Computed values

| formula | symmetry | system | functional | result | lab value |
|---|---|---|---|---|---|
| Sc2B3N5 | Imm2 | - | r2SCAN | density 2.65 g/cm³; energy above competing phases 288 meV/atom; cohesive energy 6.47 eV/atom | - |
| half-Heusler FeNiSb | - | - | r2SCAN | net magnetic moment 0.00 μB/atom | saturation moment per atom = 0.787 μB (C1_b half-Heusler) |
| Sb3S4 | P21/m | - | r2SCAN+rVV10 | formation energy -0.27 eV/atom | - |
| CaSi2Sb | P21 | - | r2SCAN | computed band gap 0.00 eV | - |
| CaAlSn intermetallic | P63/mmc | - | r2SCAN | net magnetic moment 0.00 μB/atom | - |
| HfZn3 | Cmcm | (110) surface | r2SCAN | surface energy 1.26 J/m2 | - |
| nickel cobalt sulfide NiCo3S4 | R3m | - | r2SCAN+rVV10 | density 5.14 g/cm³; energy above competing phases 92 meV/atom; cohesive energy 4.43 eV/atom; states at Fermi level 0.38 per eV per atom | - |
| cobalt gallium fluoride Co2GaF7 | C2221 | - | r2SCAN+U | net magnetic moment 0.00 μB/atom | - |
| In2NbO5 | Cm | - | r2SCAN | net magnetic moment 0.00 μB/atom | - |
| yttrium nitride Y3N | P63/mcm | - | r2SCAN | largest atomic moment 0.14 μB; magnetisation 0.20 T; size of the spin polarisation at Fermi level 44 % | - |
| CrSi2 (chromium disilicide) | I4/mmm | (101) slab, non-spin-polarized | r2SCAN | work function 5.01 eV | CrSi2 (P6222): work function = 3.9 eV (approximate mid-value of reported values) |
| TiF4 | P21/c | - | r2SCAN+rVV10 | formation energy -3.65 eV/atom | TiF4 (Pnma): formation enthalpy = -1650.1 kJ/mol (298 K) |
| K2Ba2SCl4 | Cm | - | r2SCAN | computed least direct gap 2.53 eV | - |
| ZrCoNi4 intermetallic | P63mc | - | r2SCAN | density 8.59 g/cm³; energy above competing phases 54 meV/atom; cohesive energy 5.09 eV/atom; states at Fermi level 0.78 per eV per atom | - |
| GeRu2O5 | Pmn21 | - | r2SCAN | largest atomic moment 0.99 μB; magnetisation 0.05 T; size of the spin polarisation at Fermi level 14 % | - |
| magnesium indium zirconium nitride MgInZrN3 | P21 | - | r2SCAN | computed least direct gap 2.56 eV | - |
| SrSiAs2 (211) | I-42d | - | r2SCAN | surface energy 0.70 J/m2 | - |
| Fe5Pd | F-43m | - | r2SCAN | largest atomic moment 3.21 μB; magnetisation 2.17 T; size of the spin polarisation at Fermi level 66 %; lead of parallel spins over the best other order 122 meV per magnetic atom | - |
| copper iron fluoride Cu2FeF6 | P-1 | - | r2SCAN+U | net magnetic moment 0.00 μB/atom | - |
| yttrium scandium bismuth telluride YSc2Bi2Te | P63/mmc | (10-11) slab | r2SCAN | surface energy 0.73 J/m2 | - |
| Ta4Mn5CoAl2 intermetallic | C2/m | (100) slab | r2SCAN | surface energy 2.66 J/m2 | - |
| indium boride InB | P-3m1 | - | r2SCAN | density 5.81 g/cm³; cohesive energy 4.22 eV/atom; states at Fermi level 0.23 per eV per atom | - |
| lithium cobalt oxide LiCo2O4 | Fd-3m | - | r2SCAN | shear modulus 55 GPa; Young's modulus 148 GPa | - |
| rutile hafnium(IV) oxide | P42/mnm | - | r2SCAN+U | volume 12.6 Å³/atom | HfO2 (P21/c): volume = 11.53 Å³/atom (diffraction) |